Calculated properties

In experiments on MnSO4 (Cmcm), the formation enthalpy is -254.18 kcal/mol (298 K, calorimetry). We ran DFT (PBEsol) on alpha-MnSO4 and found that its energy of formation is -1.50 eV per atom.
We ran DFT (r2SCAN) on the (110) surface plane of SrHN (I4mm) (film thickness 10.6 Å) and found that its electron affinity is 1.02 eV.
We ran DFT (r2SCAN) on the neutral Nb vacancy (V_Nb) (site 2 of 3) in Nb10Si6C (P-31m) (34-atom supercell) and found that its density of states within about 0.4 eV of the Fermi level is 0.436 states/eV per atom.
We ran DFT-LDA on the (110) surface plane of Pb2SeTe (Pmn2_1) (film thickness 12.6 Å) (remark: doubtful: it includes the strain energy of another functional's geometry) and found that its surface energy is 0.47 J/m².
When Cu substituting for Mg in MgTiF6 (Fm-3m) (1 in 8) is calculated with r2SCAN+D3(BJ)-ATM, the substitution energy is 6.82 eV.
When La2MnAuN (P4/mmm) is calculated with PBEsol+DMFT, the largest lasting moment of a d shell in the paramagnet is 3.572 μB and the largest instantaneous moment of a d shell is 3.737 μB.
When the (100) surface of Ga5P3As2 (C2) (17.5 Å film) is calculated with WC (remark: doubtful: it includes the strain energy of another functional's geometry), the surface energy is 1.11 J/m².
We ran DFT (PBEsol) on the (110) surface plane of Sc4ZrRu5 (P4/mmm) (film thickness 6.8 Å) and found that its work function is 4.36 eV.
When a neutral H interstitial (H_i) in MgCdZnS3 (Cm) (36-atom supercell, referenced to the pure elements) is calculated with DFT (r2SCAN), the defect formation energy is 2.24 eV.
When Y2Au2Zn2Hg (C2/m) is calculated with PET-MAD-S 1.6 (machine-learned potential), the volume is 20.5 Å³ per atom.
When an Al dopant on a Ru site (Al_Ru) in tetragonal perovskite SrRuO3 (I4/mcm) (25% Al-doped) is calculated with PBEsol+SOC, the density of states within about 0.4 eV of the Fermi level is 0.436 states/eV per atom, the net spin moment of the cell is 5.179 μB, the largest spin moment on one atom is 1.383 μB and the largest orbital moment on one atom, in size is 0.075 μB.
When a Pd dopant on a Pt site (Pd_Pt) in PtAu3 (P-6m2) (sublattice concentration 1/9) is calculated with DFT (r2SCAN), the substitution energy is -0.22 eV.
Experimentally, Ni3Al (cubic Cu3Au type (L1_2), Pm-3m) has an ordered moment of 0.075 μB (for Ni, magnetisation). We ran DFT-LDA on D019 Ni3Al and found that its density of states within about 0.2 eV of the Fermi level is 1.167 states/eV per atom, its spin polarisation near the Fermi level is -16.80 % and its largest spin moment on one atom is 0.100 μB.
We ran HISS+SOC on the (110) surface plane of SrPbSe2 (P4/mmm) (film thickness 15.4 Å) and found that its calculated smallest direct gap is 0.645 eV.
When Sc3Zr3MnSb2 (P-62m) is calculated with PBEsol+DMFT, the largest lasting moment of a d shell in the paramagnet is 1.098 μB and the largest instantaneous moment of a d shell is 2.310 μB.
We ran hybrid DFT (HSE06) on CdZn3Te4 (P1) and found that its calculated widest gap near the Fermi level is 1.900 eV and its calculated gap between filled and empty levels is 1.900 eV.
When the (110) surface plane of MgIr2In (Fm-3m) (film thickness 6.7 Å) is calculated with DFT (PBEsol), the density of states within about 0.2 eV of the Fermi level is 0.793 states/eV per atom.
Experimentally, undoped AgGaS2 (I-42d) has a band gap of 2.7 eV (300 K, thermal gap). When a Cu dopant on a Ga site (Cu_Ga) in chalcopyrite AgGaS2 (sublattice concentration 1/8) is calculated with HISS, the calculated widest gap near the Fermi level is 2.000 eV, the calculated gap between filled and empty levels is 0.000 eV, the net spin moment of the cell is 2 μB and the largest spin moment on one atom is 0.474 μB.
We ran hybrid DFT (HSE06) on Sr2ZnHgO4 (P2/m) and found that its energy of mixing from SrZnO2 and SrHgO2 in the R-3m structure is 8.145 meV/atom.
We ran r2SCAN+D4 on the (010) surface of Rb2Cd2OSe2 (C2/m) (6.4 Å film) and found that its ionization potential is 4.65 eV.
We ran HSE06+D3(BJ) on a 2D sheet of Sb2SSeI2 (Pm) (1 monolayer) (remark: doubtful) and found that its ionization potential is 6.24 eV.
When a neutral Mg-on-Ru antisite defect (Mg_Ru) in MgNbRuAl (F-43m) (32-atom supercell, referenced to the pure elements) is calculated with DFT (PBEsol), the defect formation energy is 4.26 eV.
We ran DFT (r2SCAN) on the neutral Au vacancy (V_Au) in Ti2MoAu (P4/mmm) (32-atom supercell, referenced to the pure elements) and found that its defect formation energy is 2.32 eV.
When a neutral Pt-on-Si antisite defect (Pt_Si) in PtGaSi (P4/nmm) (24-atom supercell, referenced to the pure elements) is calculated with optB88-vdW (remark: doubtful: it includes the strain energy of another functional's geometry), the defect formation energy is 1.01 eV.